Computed values

formula, system, experiment, theory, volume per atom [Å³ per atom]
InGaO3 II, pressurized to 3 GPa, InGaO3 (P63/mmc) at ambient pressure: volume = 11.42 Å³/atom (diffraction), DFT (r2SCAN), 11